First-principles data

With PBEsol, we obtain for lithium niobite (space group P63/mmc, no. 194) (+0.5% biaxial strain in the (0001) plane) an average high-frequency dielectric constant of 8.693.

Calculations on YNb (space group P-6m2) with PBEsol (remark: without LO-TO splitting) yield a highest phonon wavenumber at q = 0 (without LO–TO splitting) of 153 cm^-1.

Calculations on AsBi3 (space group Cm, no. 8) with PBE yield an avg. NN distance at the As site (3 neighbors) of 2.858 Å.

Calculations on Al2MgO6Zr (space group P4/mmm, no. 123) with PBEsol yield an arithmetic mean of the Voigt and Reuss shear moduli of 121.7 GPa, a modulus of elasticity (Hill average) of 306.0 GPa, a second-order elastic constant C11 of 417.0 GPa, a second-order elastic constant C12 of 105.3 GPa and a second-order elastic constant C13 of 117.3 GPa.

Calculations on Pb2S6SbTa (space group C2/m, no. 12) with LAK yield an electron effective mass of 0.25 m_e.

Calculations on NbO5Ta (space group Cm, no. 8) (+4.5% shear strain between [100] and [010]) with r²SCAN yield a mean nearest-neighbour (NN) spacing of 1.873 Å, a shortest Ta–X distance (X in the first shell) of 1.845 Å and a distance from Ta to its farthest first-shell neighbor of 2.173 Å.

Calculations on B3N8Sc2Y3 (space group Pm, no. 6) with LDA yield a calculated band-gap energy of 0.77 eV.

With HSE06@PBE, we obtain for Cd2PbSe4Zn (space group P3m1, no. 156) (at 4.5 GPa) a calculated direct band gap of 1.842 eV.

With GFN1-xTB (tight binding), we obtain for zinc-blende GeSi (space group F-43m, no. 216) an arithmetic mean of the Voigt and Reuss shear moduli of 39.21 GPa, a modulus of elasticity (Hill average) of 100.5 GPa, a second-order elastic constant C11 of 114.5 GPa, a second-order elastic constant C12 of 57.29 GPa and a second-order elastic constant C44 of 48.43 GPa.

Calculations on HfO4Zr (space group P21/c, no. 14) (on the lattice of ZrTiO4) with HSE06 yield a calculated direct band gap of 5.906 eV.

Calculations on AlAuO12Sb4 (space group P2/m, no. 10) with PBEsol (remark: doubtful: it includes the strain energy of another functional's geometry) yield a formation enthalpy of -1.17 eV/atom.

Calculations on Ba2O6PbSn (space group Fm-3m, no. 225) with PBEsol yield a volume of 14.9 Å³/atom.

Calculations on CuGe2O5Zr (space group P3m1, no. 156) with rev-vdW-DF2 yield a D(E) averaged from about 0.2 eV below to about 0.2 eV above EF of 0.229 states/eV per atom.

Calculations on Al7Co2Cu4Ni2 (space group P3m1, no. 156) (-3.6% biaxial strain in the (0001) plane) with PBE yield a strain along the (0001) plane normal of 2.251 %.

Calculations on Ge2SeSn2Te3 (space group Pm, no. 6) (+0.5% biaxial strain in the (001) plane) with LDA yield a calculated direct band gap of 0.472 eV.

Calculations on fct CoPt with r²SCAN yield a total magnetic moment per atom of 1.22 Bohr magnetons per atom. In experiments on it, the net moment is 1.2 μB/atom.

With PBE, we obtain for hcp osmium (+2% biaxial strain in the (11-20) plane) a lowest optical phonon frequency at Γ (imaginary shown as negative) of 150.2 cm^-1.

Calculations on Na6OS5 (space group P31m, no. 157) with HSE06@PBE yield a calculated band-gap energy of 2.08 eV.

Calculations on AlMg2Mn3Se8 (space group R-3m, no. 166) (-1% biaxial strain in the (11-20) plane) with PBEsol yield a length of lattice vector a of 7.525 Å, a c of 18.37 Å, a mass per unit volume of 4.775 g/cc, a mean nearest-neighbour (NN) spacing of 2.531 Å, a shortest Mn–X distance (X in the first shell) of 2.534 Å and a distance from Mn to its farthest first-shell neighbor of 2.556 Å.

Calculations on HfO8Si2Sn (space group Immm, no. 71) with PBE+U yield a hole effective mass mh* harmonically averaged over directions of 1.573 m_e.

Calculations on Ru5Rh (space group P-6m2) with SevenNet-0 (machine-learned potential) yield a formation enthalpy of 0.04 eV/atom.

With rigid-ion Morse (force field), we obtain for Mg2O3Zn (space group Immm, no. 71) (+1% biaxial strain in the (010) plane) a volume of 9.5 Å³/atom.

With LDA, we obtain for BiSe4Ta (space group P-6m2, no. 187) (+3% biaxial strain in the (0001) plane) a D(E) averaged from about 0.2 eV below to about 0.2 eV above EF of 0.786 states/eV per atom.

With LDA, we obtain for GeSc2SeTe3 (space group Imm2, no. 44) a formation enthalpy of -0.91 eV/atom.

Calculations on Hf (space group Im-3m) with PBEsol+SOC yield a D(E) averaged from about 0.2 eV below to about 0.2 eV above EF of 1.810 states/eV per atom and an average electron speed at the Fermi level of 3.967 10⁵ m/s.

With PBE+D3(BJ), we obtain for a sheet of BrIn2P an ionisation energy of 5.50 eV.

Calculations on AlGa2N2Sb (space group P3m1, no. 156) with PET-MAD-S 1.6 (machine-learned potential) (remark: without LO-TO splitting) yield a highest phonon wavenumber at q = 0 (without LO–TO splitting) of 717 cm^-1.

Calculations on SSeSn2 (space group P4/mmm, no. 123) with HSE06 (remark: doubtful: the step to a band edge, which was taken from another method's bands, may not hold here) yield a calculated band-gap energy of 0.00 eV.

Calculations on Al3GaAs4 (space group P-43m) (-2.25% biaxial strain in the (111) plane, other dimensions held) with PBE+D3(BJ) yield a strain energy per atom of 13.94 meV atom⁻¹ and an average of the two in-plane principal stresses (tension taken as positive) of -4.416 GPa.

Calculations on HfO5W (space group I4mm, no. 107) (on the lattice of TiWO5) with PBE yield a mean nearest-neighbour (NN) spacing of 1.827 Å and an avg. NN distance at the Hf site (5 neighbors) of 1.945 Å.

Calculations on C2PbSiY6 (space group P4/mmm, no. 123) with PBE yield a DOS at EF of 0.424 states/eV per atom.

With r²SCAN, we obtain for PtTh (space group Cmcm, no. 63) an aggregate shear-wave velocity VS of 1.369 km/s and a Debye temperature from elastic wave velocities of 158.6 K.